{"compound": "MnFePd6", "space_group": "P4/mmm", "method": "WC", "magnetic moment [Bohr magnetons per atom]": 1.09}
{"compound": "Hf2VN3", "space_group": "P21/m", "method": "TPSS", "magnetic moment [Bohr magnetons per atom]": 0.22}
{"compound": "NdCd", "space_group": "Pm-3m", "system": "(110) plane strained biaxially by -1%", "method": "PBEsol", "magnetic moment [Bohr magnetons per atom]": 1.90}
{"compound": "hcp Sm", "space_group": "P63/mmc", "method": "PBEsol+SOC", "magnetic moment [Bohr magnetons per atom]": 6.47}
{"compound": "BaFe4O6", "space_group": "C2/m", "method": "PBE+U", "magnetic moment [Bohr magnetons per atom]": 0.00}
{"compound": "C1b AuMnSb", "method": "PBEsol", "remark": "not the ground state", "magnetic moment [Bohr magnetons per atom]": 1.55}
{"compound": "WReS3Se", "space_group": "P3m1", "method": "revTPSS", "magnetic moment [Bohr magnetons per atom]": 0.09}
{"compound": "Sb2RuAlO6", "space_group": "C2/m", "method": "RPBE", "magnetic moment [Bohr magnetons per atom]": 0.08}
{"compound": "La2RuAlO6", "space_group": "P4/mmm", "method": "PBE", "magnetic moment [Bohr magnetons per atom]": 0.08}
{"compound": "BaMn2Bi2", "space_group": "I4/mmm", "system": "(100) plane strained biaxially by +1.2%", "method": "PBE", "magnetic moment [Bohr magnetons per atom]": 0.00}
{"compound": "LiFeP2O7", "space_group": "P21", "method": "r²SCAN", "magnetic moment [Bohr magnetons per atom]": 0.00}
{"compound": "CoPt", "space_group": "Pm-3m", "experiment": "CoPt (P4/mmm): saturation moment per atom 1.2 μB (magnetization)", "method": "PBE", "magnetic moment [Bohr magnetons per atom]": 1.16}
{"compound": "BaSrMn2O6", "space_group": "P-6m2", "method": "rSCAN", "remark": "not the ground state", "magnetic moment [Bohr magnetons per atom]": 0.60}
{"compound": "Mn2S2Se", "system": "sheet", "method": "PBEsol", "remark": "doubtful", "magnetic moment [Bohr magnetons per atom]": 1.60}
{"compound": "CoPd", "space_group": "P4/mmm", "experiment": "CoPd (phase not stated): saturation moment per atom 1.16 μB", "method": "RPBE", "magnetic moment [Bohr magnetons per atom]": 1.14}
{"compound": "V2TaNbO8", "space_group": "Immm", "method": "PBEsol", "magnetic moment [Bohr magnetons per atom]": 0.32}